1. La2Zn3InAl4 (P-4m2, no. 115), In_Zn (q = 0) (4-fold site), 30-atom cell, μ_i = μ_i(pure element): HSE (remark: doubtful: it includes the strain energy of another functional's geometry) defect formation energy 0.26 eV
2. (100) ScAgSe2 surface (P212121, no. 19), 7.9 Å thick: HISS+SOC calculated smallest direct gap 2.893 eV
3. KNa2Sb (Fm-3m), (110) surface, 5.4 Å film: GGA-PBEsol ionization potential 2.66 eV
4. (010) V5Ni surface (Cmmm, no. 65), 6.0 Å thick: r²SCAN surface energy 3.20 J/m²
5. LaPd7 (Fm-3m, no. 225), Zr_La, 1-in-4 replacement: HSE substitution energy -0.27 eV
6. Pt6Zn2Pb3Sb (Pm, no. 6): SevenNet-l3i5 (machine-learned potential) (remark: doubtful: it relaxed to a cell whose proportions differ from the given one's by over 8%) bulk modulus 97 GPa
7. Na3CrSiCO7 (P21/m): BEEF-vdW largest spin moment on one atom 2.796 μB
8. (100) ScTe2 surface (Immm, no. 71), 11.7 Å thick: HSE (remark: doubtful) density of states within about 0.2 eV of the Fermi level 0.320 states/eV per atom
9. inverse perovskite Ti3InN, Rh_Ti, 1-in-24 replacement: SevenNet-l3i5 (machine-learned potential) substitution energy 1.42 eV
10. Ni5Ga2Sb (I4/mmm), neutral Sb vacancy, 32-atom cell, from the pure elements: r²SCAN+SOC (remark: doubtful: it includes the strain energy of another functional's geometry) defect formation energy 2.59 eV
11. Ba2SiSSe3 (P21/m, no. 11), V_Ba (q = 0) (11-fold site), 28-atom simulation cell: TASK calculated widest gap near the Fermi level 3.949 eV, calculated gap between filled and empty levels 0.000 eV
12. Y6Ni6AlGa2 (Immm, no. 71): GGA-PBEsol energy of formation -0.57 eV per atom
13. post-perovskite MgGeO3 (Cmcm, no. 63), Sr_Mg, 1-in-6 replacement: HISS calculated widest gap near the Fermi level 5.616 eV, calculated gap between filled and empty levels 5.616 eV [measured: undoped MgGeO3 (Pbca): optical gap 5.68 eV (polycrystal, 295 K, diffuse reflectance)]
14. Pt (Fm-3m), Mo substituting for Pt, 1 in 27: optB86b-vdW density of states within about 0.4 eV of the Fermi level 1.365 states/eV per atom
15. Ba5B4O10F2 (C2/c), Ge substituting for B (site 2 of 2), 1 in 8: GGA-PBEsol net spin moment of the cell 1 μB, largest spin moment on one atom 0.146 μB
16. Cr2WPt (Ama2): SevenNet-0 (machine-learned potential) transverse speed of sound in a polycrystal 1.686 km/s, elastic Debye temperature 236.4 K
17. Rb2CuF5 (P4/mmm, no. 123), Cl_F (5-fold site), 1-in-20 replacement: r²SCAN substitution energy 2.31 eV
18. PtPdSi (Pnma, no. 62), Pd_Pt (q = 0), 24-atom cell, μ_i = μ_i(pure element): PET-OMAD-S (machine-learned potential) defect formation energy 0.03 eV
19. Cs2Sb (Pnma), (100) surface, 16.0 Å film: N12 ionization potential 1.17 eV
20. ordered ZnS0.75Te0.25 (R3m, no. 160): r²SCAN volume 21.7 Å³ per atom
21. Bi6SbAs3Se4 (P1): DFT-LDA (remark: doubtful: it includes the strain energy of another functional's geometry) energy of mixing from Bi3Sb2Se2 and Bi3As2Se2 in the C2/m structure 4.102 meV/atom
22. La2Pd5Zn2 (P4/mmm, no. 123), V_Zn (q = 0), 36-atom simulation cell: r²SCAN mean outward shift of the defect site's first shell of neighbours -0.123 Å, largest shift of a host atom 0.187 Å
23. orthorhombic CuGeO3 (Pmma, no. 51), sheet, 1L nanosheet: HSE06+D3(BJ) (remark: not the ground state) largest spin moment on one atom 0.754 μB
24. Rb2NaMnO4 (P21/m, no. 11): CHGNet 0.3.0 (machine-learned potential) volume 18.4 Å³ per atom [measured: volume 17.55 Å³/atom (293 K, diffraction)]